* Fe1 Pd1 Pt1 Ta1 (space group #119), +2% biaxial (001) strain at constant perpendicular cell length: MS1 net moment 0.5 μB/atom
* O2 Sr1 (space group #33), keeping the CaO2 lattice: CAM-B3LYP highest zone-centre vibration of the computed cell 1065 cm⁻¹
* Al4 Co1 (space group #139), [110], [001] shear strain component = +3.38%: MS-B86bl density of states within about 0.2 eV of the Fermi level 0.402 states/eV per atom, energy relative to the unstrained cell 2.498 meV/atom, shear stress 1.614 GPa
* Al2 Ga2 La1 (space group #139): DFT (LDA) (remark: doubtful: it includes the strain energy of another functional's geometry) energy of formation -0.5 eV/atom
* Ti2AgPdGa2 (space group P-6m2), at 12 GPa: hybrid DFT (HSE06) density of states within about 0.2 eV of the Fermi level 0.448 states/eV per atom
* La2NiSb (space group Amm2): DFT (r2SCAN) density 6.838 g/cm³, mean distance to the nearest neighbour 2.959 Å, lattice constant a 4.358 Å, lattice constant b 4.401 Å, lattice constant c 11.61 Å, mean distance from the La site to its first shell of neighbours 3.211 Å
* Hg1 I3 Sb1 Zn2 (space group #6): DFT (r2SCAN) volume 38 Å³/atom
* Al5 As5 Ga1 N1 (space group #156): GFN1-xTB (tight binding) lowest optical phonon at the zone centre (negative if imaginary) 25.40 cm⁻¹
* P1 Rh3 Y1 (space group #107): DFT (LDA) theoretical band gap 0.0 eV
* KRbAg2ZrTe4 (space group P2): DD-RSH-CAM theoretical band gap 2.5 eV
* Be2 S1 Se1 (space group #122), at a pressure of 4 GPa: HISS theoretical band gap 4.0 eV
* In1 Pd2 Pt1 (space group #123): PET-OMAD-S (machine-learned potential) lowest optical phonon at the zone centre (negative if imaginary) 106.8 cm⁻¹
* La2 Lu1 O6 Y1 (space group #187): DFT (LDA) theoretical band gap 1.7 eV
* Pt2 S4 Se4 Sn1 W1 (space group #12): rVV10 (remark: doubtful: the cell and its end members may not have kept one structure) energy of mixing from SnPtS2Se2 and WPtS2Se2 in the P-3m1 structure -34.37 meV/atom
* Ca1 Y1 Zn1 (space group #107): DFT (r2SCAN) density of states within about 0.2 eV of the Fermi level 0.891 states/eV per atom, mean Fermi velocity 2.827 10⁵ m/s, Drude plasma energy (mean over directions) 2.977 eV, Drude plasma energy (in the basal plane) 2.969 eV, Drude plasma energy (along c) 2.994 eV, resistivity times mean free path, ρλ (mean over directions) 19.59 10⁻¹⁶ Ω m²
* KNa2Sb (space group Fm-3m): HSE12 theoretical smallest direct gap 1.628 eV; vs observed: band gap = 1.0 eV (cubic, p-type photocathode)
* monoclinic BaBiO3 (space group #12), biaxially strained by +2% in the (001) plane: DFT-PBEsol (remark: without LO-TO splitting) top optical phonon 457 cm-1; vs observed: unstrained BaBiO3 (monoclinic distorted perovskite, C2/m): highest zone-centre phonon = 570 cm⁻¹ (Raman scattering)
* Ba1 Cu2 S4 Si1 (space group #121): DFT (LDA) (remark: doubtful: it includes the strain energy of another functional's geometry) energy of formation -1.0 eV/atom
* Ag1 Cu1 Zr4 (space group #65): r²SCAN+rVV10 theoretical band gap 0.0 eV
* Ca2Rh3Zn (space group R-3m): DFT (r2SCAN) lowest optical phonon at the zone centre (negative if imaginary) 89.34 cm⁻¹
* Cr1 Ti2 (space group #63), -1.2% axial strain in the [010] direction: DFT-PBEsol lowest optical phonon at the zone centre (negative if imaginary) 108.4 cm⁻¹
* MgPbF6 (space group R-3): QSGW theoretical smallest direct gap 6.883 eV
* F4 Fr2 H2 K1 Sb1 (space group #139): hybrid DFT (HSE06) theoretical smallest direct gap 2.982 eV, hole mass (harmonic mean over directions) 1.077 m_e, shear modulus (Hill average) 13.05 GPa, Young's modulus (Hill average) 33.09 GPa, elastic constant C11 45.87 GPa, elastic constant C12 23.06 GPa
* hexagonal LiO, [11-20] axis strained by -1.5%, remaining dimensions unchanged: hybrid DFT (HSE06) theoretical band gap 4.2 eV; vs observed: unstrained LiO (P63/mmc): optical gap = 3.0 eV (powder, 295 K, UV/Vis diffuse reflectance)
* tetragonal perovskite BaPbO3: optPBE-vdW volume 16 Å³/atom; vs observed: BaPbO3 (C2/m): volume = 15.47 Å³/atom (diffraction)
* Ac1 F6 Ga1 (space group #166), at a pressure of 8 GPa: r²SCAN0 theoretical smallest direct gap 10.43 eV
* Ga1 Ti1 Zn2 (space group #123): hybrid DFT (HSE06) volume 15 Å³/atom
* Si3Ge7 (space group R3m), +1% biaxial strain in the (0001) plane: DFT (r2SCAN) theoretical band gap 0.6 eV
* Au1 In3 P4 (space group #121): hybrid DFT (HSE06) lowest optical phonon at the zone centre (negative if imaginary) 54.93 cm⁻¹
* SbN2Se2 (space group C2/m): HSE06+D3(BJ) volume 24 Å³/atom
* F6 Sc1 Tl1 (space group #148), +3.6% axial strain in the [0001] direction: DFT (r2SCAN) (remark: doubtful: two programs disagree under PBEsol) lowest optical phonon at the zone centre (negative if imaginary) 99.59 cm⁻¹, birefringence (extraordinary less ordinary index) 0.054
* Mg3 S1 Te2 (space group #44): DFT-PBEsol (remark: without LO-TO splitting) top optical phonon 325 cm-1